Calculated properties

hcp copper (space group P6_3/mmc, hexagonal), at 9 GPa | DFT (PBEsol) | lattice parameter a 2.478 Å | c-axis length 4.049 Å | ρ 9.799 g/cm³ | average nearest-neighbor distance 2.478 Å | d_min(Cu–any atom) 2.478 Å; vs expt.: Cu (fc cubic, Fm-3m) at ambient pressure: density = 8.96 g/cm³ (293 K)
C1 Ge1 Si1 Sn1 (space group P3m1, trigonal) | DFT (PBE) | D(E) averaged from about 0.4 eV below to about 0.4 eV above E_F 0.184 states/eV per atom
ScGa2AlO6 (space group R3), -2% biaxial strain in the (0001) plane | DFT (PBEsol) | volume per atom 9.6 A^3/atom
wurtzite lithium iodide, -0.75% biaxial strain in the (0001) plane | HSE03 | theoretical minimum vertical band gap 5.296 eV; vs expt.: LiI (P63mc): optical gap = 6.12 eV (film, exciton spectrum)
B2 rubidium bromide, +1.5% uniaxial strain along [110] | SevenNet-l3i5+D3(BJ) (machine-learned potential) | volume per atom 35.1 A^3/atom; vs expt.: unstrained RbBr (Fm-3m): volume = 40.65 Å³/atom (diffraction)
PtAu (space group P4/mmm) | EAM (force field) | volume per atom 17.0 A^3/atom
Mo1 W2 Zr1 (space group P2/m, monoclinic), at 5 GPa | DFT (PBE) | lattice parameter a 2.817 Å | unit-cell parameter b 4.558 Å | c-axis length 5.305 Å | ρ 13.77 g/cm³ | average nearest-neighbor distance 2.746 Å | shortest Zr nearest-neighbour distance 2.762 Å
La1 O6 Pb2 Ta1 (space group R-3, rhombohedral) | DFT (PBE) | theoretical minimum vertical band gap 2.858 eV